Computed values

monoclinic Ga5AlP3As3 (space group Cm, #8) by DFT-r2SCAN => hole effective mass (harmonic mean over directions) 0.208 m0
monoclinic SnSiO4 (space group P2_1, #4), +1.5% uniaxial strain parallel to [001] by DFT-PBEsol (remark: doubtful) => hole effective mass (harmonic mean over directions) 5.115 m0
monoclinic Ir3Ni3Cd8 (space group C2/m, #12) by DFT-PBE => distance from nickel to the closest atom in its first coordination shell 2.553 Å, maximum distance from Ni to its first-shell neighbors 3.237 Å
cubic calcium fluoride (space group Fm-3m, #225), biaxial ε∥ = -1%, (001) plane by GW (G₀W₀@PBE) => theoretical lowest direct bandgap 10.95 eV; vs measured: unstrained CaF2 (fluorite, Fm-3m): smallest direct gap = 11.7 eV (single crystal, Γ15-Γ1 interband transition, above exciton peak, reflection spectra)
orthorhombic KMn3TaO9 (space group Pmn2_1, #31) by PBE+U => formation energy -2.18 eV/atom
tetragonal lead dibromide (space group P4_2/mnm, #136) by DFT-PBE => theoretical bandgap energy 2.49 eV; vs measured: PbBr2 (Pnma): optical gap = 3.93 eV (8 K, two-photon excitation spectroscopy)
TiV3O8 (space group P2/m) by DFT-PBEsol => a-axis length 4.553 Å, b-axis lattice constant 2.844 Å, c lattice constant 9.127 Å, ρ_calc 4.620 g cm⁻³, mean nearest-neighbour (NN) spacing 1.903 Å, angle between the a and c axes of the conventional cell 90.33 °
tetragonal PbTiO2Se (space group P4/mmm, #123) by MACE-MPA-0+D3(BJ) (machine-learned potential) => bulk modulus B0 108 GPa
ilmenite-type zinc metastannate (space group R-3, #148) by HSE06@PBE => theoretical bandgap energy 3.24 eV; vs measured: optical gap = 3.7 eV (at an unstated temperature, by optical absorption)
GaAl2N2As (space group Imm2) by DFT-PBE => bulk modulus B0 124 GPa
orthorhombic Pt4Co2Ge3 (space group Amm2, #38), biaxial ε∥ = +1%, (001) plane by MACE-MPA-0 (machine-learned potential) => E(ε) − E(0) 1.636 meV atom⁻¹, mean biaxial stress (tension positive) 1.776 GPa
tetragonal SnGeO4 (space group P-42_1m, #113) by HSE06@PBE => theoretical lowest direct bandgap 2.382 eV
trigonal Al3Sb2As (space group P3m1, #156) by DFT-PBEsol => softest optical mode frequency at q = 0 (negative if unstable) 44.43 cm^-1
rhombohedral Zr2CN (space group R-3m, #166) by DFT-PBEsol => a-axis length 3.264 Å, c lattice constant 16.00 Å, ρ_calc 7.036 g cm⁻³, mean nearest-neighbour (NN) spacing 2.305 Å, distance from nitrogen to the closest atom in its first coordination shell 2.314 Å, maximum distance from N to its first-shell neighbors 2.314 Å
orthorhombic CaSnS2 (space group Cmmm, #65) by PET-OMat-S (machine-learned potential) => formation energy -1.28 eV/atom
CuPt7 (space group Fm-3m) by DFT-PBE (remark: doubtful) => DOS within ~0.2 eV of EF 1.180 states/eV per atom
monoclinic Mn2NbMoO8 (space group Pm, #6) by DFT-PBE => atomic volume 11.1 Å3/atom
diamond (carbon), external pressure of 12 GPa by GFN1-xTB (tight binding) => theoretical bandgap energy 6.12 eV; vs measured: C (diamond, Fd-3m) at ambient pressure: band gap = 5.5 eV (300 K)
tetragonal Ga4As3Bi (space group P-4m2, #115) by rev-vdW-DF2 (remark: doubtful: it includes the strain energy of another functional's geometry) => formation energy -0.18 eV/atom
monoclinic Zr3CN2 (space group C2/m, #12), C2/m site ordering, fraction of unlike pairs = 50% by SevenNet-l3i5 (machine-learned potential) => formation energy -1.48 eV/atom
tetragonal ScAgC2 (space group P4/nmm, #129) by DFT-r2SCAN (remark: doubtful: it includes the strain energy of another functional's geometry) => formation energy 0.08 eV/atom
cubic perovskite SrNbO3 (space group Pm-3m, #221), +2.4% strain along [111], no Poisson relaxation by DFT-PBEsol => mean nearest-neighbour (NN) spacing 2.189 Å, distance from oxygen to the closest atom in its first coordination shell 2.025 Å, maximum distance from O to its first-shell neighbors 2.025 Å
Ti4S5Se3 (space group P3m1), P3m1 order with 10% unlike pairs by DFT (LDA) (remark: doubtful: it includes the strain energy of another functional's geometry) => E − E(P3m1 order, 25% unlike pairs) 0.578 meV atom⁻¹
rhombohedral CuInC2O6 (space group R-3, #148) by DFT-PBE => atomic volume 10.9 Å3/atom